DFT results

GLLB-SC gives Ca1 Mg2 Sb2 (P-3m1) an electron band mass of 0.32 m₀.
GGA-PBEsol gives alpha-Ti (P63/mmc) (at 9 GPa) a lowest q = 0 optical phonon frequency ν_opt (minus sign if imaginary) of 121.0 1/cm, an e-ph resistivity at 300 K (I ∥ ab) of 47.12 μΩ-cm, a phonon contribution to the c-axis resistivity at 300 K of 43.36 μΩ-cm, an electron-phonon mass enhancement parameter λ of 0.653 and a 300 K electron mean free path of 2.720 nm. Measurements on Ti (P63/mmc) at ambient pressure find a resistivity of 45.35 μΩ cm (single crystal, in the basal plane, 273 K) and a resistivity of 48 μΩ cm (single crystal, along c, 273 K). Measurements on Ti (hcp, P63/mmc) at ambient pressure find an electron–phonon coupling constant of 0.38.
GGA-PBEsol predicts that WC-type NbN has a density of states within about 0.2 eV of the Fermi energy of 0.118 states/eV per atom, a direction-averaged Drude plasma frequency of 1.685 eV, a bare in-plane plasma frequency ω_p,ab of 1.782 eV, a mean ρ_0 × λ over crystal directions of 56.60 10⁻¹⁶ Ω m², a ρ_0λ within the basal plane of 50.82 10⁻¹⁶ Ω m² and a product of resistivity and electron mean free path along the c direction of 73.25 10⁻¹⁶ Ω m². Experiment gives NbN (Fm-3m) a plasma energy of 10.6 eV (film, ellipsometry) and a plasma energy of 7.17 eV (film, 295 K, Drude-Lorentz fit to published optical spectra).
PET-OMAD-S (machine-learned potential) gives TaV2B6 (R-3m) a cell volume per atom of 8 Å³/atom.
GGA-PBEsol gives B1 In3 N4 (P-43m) a polycrystalline transverse sound velocity of 3.405 km s⁻¹ and a Debye temperature from elastic wave velocities of 489.1 K.
GGA-PBEsol predicts that C3 Hf2 Zr1 (P-3m1) (remark: without LO-TO splitting) has a highest Γ-point phonon frequency of 666 1/cm.
PET-OMAD-S (machine-learned potential) predicts that KTaO3 (Pm-3m) (at 4 GPa) has a G_VRH of 125.3 GPa, an E_Hill of 313.6 GPa, a C11 of 467.1 GPa, a C12 of 81.46 GPa, a C44 of 93.29 GPa and a Poisson's ratio (Voigt–Reuss–Hill average) of 0.251. Measurements on KTaO3 (Pm-3m) at ambient pressure find a shear modulus of 124 GPa, a Young's modulus of 316 GPa, a C44 of 109 GPa (at room temperature) and a Poisson's ratio of 0.27. Measurements on KTaO3 (cubic, Pm-3m) at ambient pressure find a C11 of 431 GPa (single crystal, 298 K) and a C12 of 103 GPa (single crystal, 298 K).
PBE0 gives Ca2TeSe (P4/mmm) a calculated band gap E_g of 3.2 eV.